First-principles data

marcasite ruthenium diphosphide | PET-OMAD-S (machine-learned potential) | bulk elastic modulus: 181 GPa
antiperovskite BiCa₃N, in the unit cell of Ca₃AuN | SevenNet-l3i5 (machine-learned potential) | bulk elastic modulus: 67 GPa
zinc blende aluminum arsenide (space group #216) | DFT-PBEsol | calculated smallest valence-to-conduction band gap at the same k-point: 1.896 eV [measured: smallest direct gap 2.95 eV (cubic)]
Ru2Co2Cu3Al7 (space group P4mm), +1.6% biaxial strain in the (001) plane | PET-OMat-S (machine-learned potential) | E$_{strain}$: 3.886 meV atom⁻¹ | mean in-plane stress σ$_{∥}$ (positive = tensile): 3.124 GPa
K$_{4}$AgAuBi$_{2}$ (space group #12), -0.5% (100) biaxial strain | PBE+D3(BJ) | electron band mass: 0.27 m_0
SnCd2Se2Te (space group Immm), on the lattice of SnGe2Se2Te | DFT-PBEsol | calculated energy band gap: 0.00 eV
Pd2GeSi (space group Pmc21), +1% uniaxial strain along [001] | DFT-PBEsol | longest Pd bond length in the first coordination shell: 2.947 Å | mean transverse strain ε$_{trans}$: -0.376 %
Pb$_{2}$BiTaO$_{6}$ (space group #123) | MACE-MPA-0 (machine-learned potential) | formation energy: -1.69 eV/atom
AuCu$_{3}$Sn$_{4}$ (space group #10), at 1.5 GPa | DFT-PBE | volume: 20.1 Å³ per atom
Cr2OF5 (space group C2) | DFT-r2SCAN | max. atomic spin moment m$_{s}$: 2.670 μB
PdNi$_{2}$Si$_{3}$ (space group #99), uniaxially strained by +2% along [100] | MACE-MPA-0 (machine-learned potential) | E$_{strain}$: 0.837 meV atom⁻¹ | stress along the uniaxial loading direction (positive for tension): 1.096 GPa
zeta-MnZn$_{13}$ | DFT-PBEsol | density ρ: 7.656 g/cm^3 | average nearest-neighbour interatomic distance: 2.535 Å | unit cell dimension a: 10.51 Å | b lattice parameter: 7.519 Å | length of lattice vector c: 5.063 Å | interaxial angle β in the conventional cell: 101.0 deg [measured: a = 13.483, b = 7.663, c = 5.134 Å (on the paper's own axes)]
Ru$_{6}$Ge$_{2}$Si (space group #174), +1% (0001) biaxial strain | DFT-PBEsol (remark: doubtful) | longest Ru bond length in the first coordination shell: 2.997 Å
GeSiC$_{2}$ (space group #156) | optB86b-vdW | density of states N(E) averaged over approximately E$_{F}$ ± 0.4 eV: 0.178 states/eV per atom
GaAlP2 (space group P-4m2), at 3 GPa | DFT-r2SCAN | volumetric strain: -3.096 %
CuGaHfTiO$_{6}$ (space group #146) | SevenNet-l3i5 (machine-learned potential) | formation energy: -2.34 eV/atom
CuGaSi$_{2}$O$_{6}$ (space group #15), constrained to the CuAlSi$_{2}$O$_{6}$ lattice | DFT-HSE06 | calculated energy band gap: 3.80 eV
Ag$_{4}$Br$_{3}$Cl (space group #221) | DFT-HSE06 | calculated smallest valence-to-conduction band gap at the same k-point: 3.865 eV
VSn$_{2}$Se$_{6}$ (space group #164), under +3.38% shear between [11$\bar{2}$0] and [0001] | PBE+D3(BJ) | average nearest-neighbour interatomic distance: 2.646 Å | shortest Sn–X distance (X in the first shell): 2.692 Å | longest Sn bond length in the first coordination shell: 2.713 Å
CdSnO3 (space group R32), on the lattice of ZnSnO3 | DFT-r2SCAN | average nearest-neighbour interatomic distance: 2.033 Å | Cd-site bond length averaged over the 6 nearest neighbours: 2.211 Å
BNbO$_{4}$ (space group #141) | SevenNet-l3i5 (machine-learned potential) | volume: 9.2 Å³ per atom [measured: volume 8.81 Å³/atom (diffraction)]
anatase titanium dioxide (space group #141) | DFT-PBE | volume: 11.7 Å³ per atom [measured: volume 12.01 Å³/atom (diffraction)]
PZT 50/50 (space group #25) | DFT-r2SCAN | volume: 13.8 Å³ per atom
Nb$_{2}$WVO$_{8}$ (space group #12) | DFT-HSE06 (remark: not the ground state) | max. atomic spin moment m$_{s}$: 1.587 μB
TiCoAgAl (space group #99), -3.6% biaxial (001) strain at constant perpendicular cell length | DFT-PBE | calculated energy band gap: 0.00 eV
Mg₂AsBr (space group R3m, no. 160), under 2 GPa pressure | DFT-PBEsol (remark: doubtful: the gap is so narrow that the bands may be crossed or inverted) | calculated energy band gap: 0.12 eV
half-Heusler titanium nickel tin | rSCAN | Poisson's ratio (Hill): 0.265 | polycrystalline longitudinal sound velocity: 5.740 km/s | transverse wave speed c$_{T}$ in a polycrystalline solid: 3.248 km/s | Debye temperature from elastic wave velocities: 417.5 K [measured: Poisson's ratio 0.271 (half-Heusler, polycrystal, RUS), Debye temperature 417 K (calorimetric, low-temperature specific heat)]
Cs$_{2}$AuAsI$_{6}$ (space group #123), P4/mmm-ordered, unlike-pair fraction 67% | DFT-PBEsol | volume: 37.8 Å³ per atom
calcium titanate (space group #99) | DFT-PBEsol (remark: doubtful: it relaxed to a cell whose proportions differ from the given one's by over 8%) | calculated smallest valence-to-conduction band gap at the same k-point: 2.833 eV [measured: CaTiO3 (orthorhombic perovskite, Pnma): smallest direct gap 3.5 eV (Gamma-Gamma, approximate)]
AuSn8Sb (space group C222), +3% biaxial strain in the (100) plane | DFT-PBEsol | calculated energy band gap: 0.00 eV
HfTi$_{3}$O$_{8}$ (space group #71) | DFT-PBE (remark: doubtful) | electron band mass: 0.94 m_0
Hf$_{3}$Ta$_{5}$Si$_{8}$ (space group #6) | DFT-PBE | density ρ: 10.74 g/cm^3 | average nearest-neighbour interatomic distance: 2.533 Å | unit cell dimension a: 6.647 Å | b lattice parameter: 3.803 Å | length of lattice vector c: 10.18 Å | interaxial angle β in the conventional cell: 90.35 deg